Sr(N3)2 (Fddd): calculated and measured properties

Bulk modulus
- experiment: 49.1 GPa
- calculated, r2SCAN: 42 GPa
- calculated, r²SCAN+rVV10: 46 GPa
- calculated, PBEsol: 41.67 GPa
- calculated, HSE06: 38 GPa
- calculated, PET-OMat-S (machine-learned potential): 36.27 GPa

Density
- experiment: 2.73 g/cm³
- calculated, r²SCANh: 2.74 g/cm³
- calculated, r²SCAN+rVV10: 2.8 g/cm³
- calculated, r2SCAN: 2.73 g/cm³
- calculated, PBE0: 2.68 g/cm³
- calculated, HSE06: 2.67 g/cm³

Formation energy
- experiment: 8.8 kJ/mol, or 0.013 eV/atom (formation enthalpy, 298 K)
- calculated, PBE0: -0.094 eV/atom
- calculated, the RPA on formation and cohesion (on r²SCAN's orbitals): -0.03 eV/atom
- calculated, PBE: -0.157 eV/atom
- calculated, PET-OMat-S (machine-learned potential): -0.29 eV/atom
- calculated, revPBE: -0.029 eV/atom
- calculated, rev-vdW-DF2: -0.261 eV/atom
- calculated, BLYP: -0.079 eV/atom
- calculated, r²SCANh: -0.196 eV/atom
- calculated, PBEsol: -0.268 eV/atom
- calculated, r²SCAN0: -0.149 eV/atom
- calculated, HSE06: -0.093 eV/atom
- calculated, LDA: -0.477 eV/atom
- calculated, optPBE-vdW: -0.286 eV/atom
- calculated, r2SCAN: -0.23 eV/atom